First-principles data

With DFT (PBE), we obtain for a 2D slab of Mo2SeS3 (uniaxial Δa/a0 = -2.4%, with a the shortest lattice vector) (remark: doubtful) an electron affinity (EA) of 3.8 eV.

With DFT (LDA), we obtain for ZrTiSn2 in Pmn21 a N(E) within ~0.2 eV of EF of 0.381 states/eV per atom.

With DFT (PBE), we obtain for VSi4C5 in No. 44 (lattice fixed to that of NbSi4C5) a N(E) within ~0.2 eV of EF of 0.295 states/eV per atom, a DOS spin polarization near EF of 98.61 % and a maximum spin magnetic moment on a single atom of 1.116 μB.

Calculations on In3Ga5Te3Se5 in No. 156 ((11-20) in-plane biaxial strain of +1.6%) with r²SCAN+D3(BJ) yield a ΔE vs. the undeformed cell of 2.198 meV/atom and an average of the two in-plane principal stresses (tension taken as positive) of 0.876 GPa.

Calculations on Ba3ZrTi2O9 in P4mm (+1.2% uniaxial strain along [100]) with DFT (PBEsol) yield an electron effective mass of 0.65 m_0.

Calculations on CoRuCuAl in No. 119 with SevenNet-l3i5 (machine-learned potential) (remark: doubtful: it relaxed to a cell whose proportions differ from the given one's by over 8%) yield an atomic volume of 13 Å3/atom.

With PBE+U, we obtain for Hf2TiSiO8 in No. 119 an electron effective mass of 2.10 m_0.

Calculations on TaIrSi2 in Pmn21 with DFT (PBE) yield an atomic volume of 15 Å3/atom.

With rigid-ion Morse (force field), we obtain for BaCaTi2O6 in No. 123 an atomic volume of 12 Å3/atom.

Calculations on a 2D slab of VSe2 with HSEsol (remark: doubtful: this k-mesh is coarse for a metal) yield an E_vac − EF of 4.9 eV.

Calculations on rock-salt PbSe with mBJ yield a theoretical energy gap of 1.0 eV. In the lab, PbSe (Fm-3m) shows a band gap of 0.27 eV (powder, diffuse reflectance).

Calculations on HgBa2Ca2Cu3O8 in P4/mmm (-0.5% biaxial strain in the (001) plane) with DFT (PBE) yield an atomic volume of 15 Å3/atom.

With DFT (PBE), we obtain for low-temperature 2H-BaMnO3 (+1% axial strain in the [0001] direction) a net magnetization of 0.6 μB per atom.

Calculations on BaCaHfTiO6 in No. 82 (under an applied pressure of 10 GPa) with hybrid DFT (HSE06) yield a theoretical minimum vertical band gap of 4.589 eV.

With AM05, we obtain for In3Al2As5 in No. 119 an electron effective mass of 0.03 m_0.

With PBE+D3(BJ), we obtain for In3GaTe2Se2 in No. 156 (+3% biaxial strain in (0001), no Poisson relaxation) an average nearest-neighbor distance of 2.717 angstrom, a shortest Ga–neighbor distance in the first coordination shell of 2.639 angstrom and a longest Ga bond length in the first coordination shell of 2.737 angstrom.

Calculations on LuInTa2O8 in P2 (+3% biaxial strain in the (001) plane) with DFT (r2SCAN) yield a theoretical minimum vertical band gap of 4.206 eV.

With MACE-MPA-0 (machine-learned potential), we obtain for Mg4SSe3 in Cc an atomic volume of 26 Å3/atom.

Calculations on InGaSnO5 in No. 10 ((001) in-plane biaxial strain of -4.5%) with DFT (PBE) yield a longest Sn bond length in the first coordination shell of 2.178 angstrom and a relative change in the (001) interplanar spacing of 4.551 %.

Calculations on SrHfSb2Se2 in No. 99 (lattice fixed to that of SrHfSb2Te2) with HSEsol yield a theoretical energy gap of 0.0 eV.

With DFT (PBEsol), we obtain for T2-Ta5B2Si a N(E) within ~0.4 eV of EF of 0.349 states/eV per atom.

Calculations on HfVO4 in I41md with DFT (r2SCAN) (remark: doubtful: it includes the strain energy of another functional's geometry) yield an E_f of -3.2 eV per atom.

With DFT (PBE), we obtain for Fe4Co3Ni in No. 139 ((100) in-plane biaxial strain of -1.2%) a net magnetization of 2.1 μB per atom.

With hybrid DFT (HSE06), we obtain for a sheet of SnO a theoretical energy gap of 4.0 eV.

With DFT (PBEsol), we obtain for B2 YZn in Pm-3m (+2% biaxial strain in the (111) plane, other dimensions held) (remark: without LO-TO splitting) a highest phonon wavenumber at q = 0 (without LO–TO splitting) of 146 cm⁻¹.

With DFT (LDA), we obtain for Zn2SSe in No. 160 an atomic volume of 20 Å3/atom.

Calculations on Sr4CoNbO8 in No. 65 with DFT (r2SCAN) yield a net magnetization of 0.0 μB per atom.

Calculations on GaAl in P-3m1 (+3.6% biaxial strain in the (0001) plane) with DFT (r2SCAN) yield a N(E) within ~0.2 eV of EF of 0.360 states/eV per atom.

Calculations on HfTaCN in Pmn21 with PET-OMAD-S (machine-learned potential) yield an energy difference ΔE with respect to the P3m1 arrangement having 25% dissimilar-atom pairs of -4.356 meV/atom.

Calculations on Ag3SbTe4 in No. 221 with DFT (PBEsol) (remark: doubtful) yield a N(E) within ~0.2 eV of EF of 0.448 states/eV per atom.

Calculations on Ti3NbO8 in P2/m (-1.5% biaxial strain in the (100) plane) with rVV10 yield a theoretical energy gap of 0.0 eV.

Calculations on Co2ZnSn in P4/mmm (spins alternating (001) planes) with DFT (PBEsol) yield an a of 3.027 angstrom, a cell parameter along the c axis of 5.674 angstrom, a calculated density of 9.645 g/cc and an average nearest-neighbor distance of 2.552 angstrom.